Simulation summary

According to HSE06+D3(BJ), trigonal Ti$_{3}$Se$_{5}$S in P31m has an electronic density of states near the Fermi level (within about 0.4 eV) of 0.164 states/eV per atom, a polycrystalline shear modulus in the Voigt-Reuss-Hill approximation of 36.78 GPa, a Young's modulus E in the Hill approximation of 87.36 GPa, a max. Γ phonon freq. (computed cell) of 366.2 cm^-1, a formation energy referenced to the P-3m1 phases of TiSe$_{2}$ and TiS$_{2}$ of 1.687 meV per atom and a Poisson's ratio (Hill) of 0.188.
Measurements on SrO (Fm-3m) find a bulk modulus of 89.28 GPa (298 K, isothermal). At the AFQMC level, zinc-blende SrO shows a bulk modulus K of 68 GPa.
According to HSE06, tetragonal KCs$_{2}$F$_{3}$ in I4/mmm (remark: doubtful: two programs disagree under PBEsol) has a lattice parameter along the a axis of 4.655 Å.
At the LDA level, Pb4CdS3Se2 in I4mm shows a volume per atom of 24.6 Å³ per atom.
At the r²SCAN level, tetragonal AgZn$_{2}$AlS$_{4}$ in I-42m shows an electron band mass of 0.22 m0.
According to DD-r²SCANH, triclinic H$_{2}$InBr$_{5}$ in P1 has a calculated band gap E$_{g}$ of 5.49 eV.
At the HSE06 level, BiSb3In4O12 in Pm shows a ΔH$_{f}$ of -1.31 eV atom⁻¹.
According to r²SCAN+SOC, trigonal BaMgCu$_{2}$P$_{2}$ in P-3m1 (-1% equibiaxial strain in (11-20)) has an electronic density of states near the Fermi level (within about 0.2 eV) of 0.076 states/eV per atom.
According to PBEsol, CoPtCu in Imm2 has a calculated band gap E$_{g}$ of 0.00 eV.
At the HSE06 level, tetragonal Ba$_{2}$CaAl in P4/mmm (remark: doubtful: it includes the strain energy of another functional's geometry) shows a ΔH$_{f}$ of -0.06 eV atom⁻¹.
At the TPSS level, WMoO4 in Cmmm (-2.25% uniaxial strain along [001]) shows an electronic density of states near the Fermi level (within about 0.2 eV) of 0.257 states/eV per atom.
According to HSE06, monoclinic Cs$_{2}$SrPb$_{2}$Se$_{4}$ in C2/m (-1.5% equibiaxial strain in (001)) has a volume per atom of 36.8 Å³ per atom.
At the PBEsol level, SrAlZn2Si2 in P-3m1 shows a volume per atom of 18.6 Å³ per atom.
According to r²SCAN, rhombohedral MgTe in R3m (pressurized to 1.5 GPa) (remark: without LO-TO splitting) has a highest phonon wavenumber at q = 0 (without LO–TO splitting) of 284 cm^-1.
Experiment gives KTaN2 (Pbca) a band gap of 2.5 eV (powder, diffuse reflectance). At the HSE06 level, tetragonal KTaN$_{2}$ in I-42d shows a calculated E$_{g}$^dir of 3.689 eV.
At the r²SCAN level, tetragonal ZnInGaSe$_{4}$ in I-4 shows a hole effective mass (harmonic mean over directions) of 0.333 m0, a max. Γ phonon freq. (computed cell) of 258.2 cm^-1 and a formation energy referenced to the I-42m phases of ZnIn$_{2}$Se$_{4}$ and ZnGa$_{2}$Se$_{4}$ of -1.572 meV per atom.